With DFT-PBEsol, we obtain for GeNbSi3W (Amm2, orthorhombic) an atomic volume of 14.3 A^3/atom. With DFT (r2SCAN), we obtain for AgCuIn (Cm, monoclinic) an atomic volume of 16.8 A^3/atom. Calculations on MgGeO3 (P4mm) with MACE-MPA-0+D3(BJ) (machine-learned potential) yield an atomic volume of 11.2 A^3/atom. Measurements on MgGeO3 (C2/c) find a volume of 10.88 Å³/atom (293 K, diffraction). Calculations on AlInN3Sc (Imm2, orthorhombic) with rSCAN yield an atomic volume of 10.8 A^3/atom. With optB86b-vdW, we obtain for ordered Hf0.5Zr0.5O2 (P-4m2, tetragonal) an atomic volume of 11.1 A^3/atom. Calculations on L10 FeNi with MEAM (force field) yield an atomic volume of 11.5 A^3/atom. As measured, FeNi (P4/mmm) has a volume of 11.49 Å³/atom (diffraction). Calculations on LaCd2 (P6/mmm) with DFT-PBEsol yield an atomic volume of 25.3 A^3/atom. With DFT (r2SCAN), we obtain for Al2HfO6Sr (R32, rhombohedral) (under 4 GPa pressure) an atomic volume of 10.0 A^3/atom. With PBE+U, we obtain for K2NbO6Ta (Fm-3m, cubic) an atomic volume of 13.0 A^3/atom. With DFT-PBEsol, we obtain for B1 BaS (+0.5% (001) biaxial strain) an atomic volume of 32.5 A^3/atom. Measurements on unstrained BaS (Fm-3m) find a volume of 32.58 Å³/atom (diffraction). With rVV10, we obtain for CrNbS4 (P-6m2) (at 6 GPa) (remark: doubtful) an atomic volume of 16.8 A^3/atom. With DFT-PBEsol, we obtain for Br3CsPb (Amm2, orthorhombic) (uniaxial strain ∥ [010]: -1.2%) an atomic volume of 38.9 A^3/atom. Experiment gives unstrained Br3CsPb (Pnma) a volume of 39.66 Å³/atom (293 K, diffraction).